compound & space group & case & experiment & theory & calculated E_g [eV] \\
\hline
GaTe (gallium monotelluride) & R-3m & free-standing 2D crystal, 3 ML & GaTe (C2/m): band gap = 1.67 eV (nanostructure, 4 layers, room-temperature photoluminescence peak) & HSE06+D3 & 1.3 \\
CsH2N & P21/m & - & - & HSE06 & 3.2 \\
Sc2Ag2C & R-3m & (11-20)-oriented surface, 9.7 Å thin film & - & r2SCAN+rVV10 & 0.0 \\
ordered CdS0.75Se0.25 & Pmn21 & - & - & PBEsol & 0.9 \\
ordered Mg0.75Zn0.25CN2 & R-3m & - & - & evGW0@r2SCAN & 5.1 \\
NaMoF6 & Fm-3m & (001)-oriented surface, 8.3 Å thin film & - & r2SCAN & 0.5 \\
Ba3Ag2Sn2 & C2/m & (001)-oriented surface, 7.8 Å thin film & - & PBEsol & 0.0 \\
Ga2BP3 & P3m1 & (11-20)-oriented surface, 5.4 Å thin film & - & HISS & 0.8 \\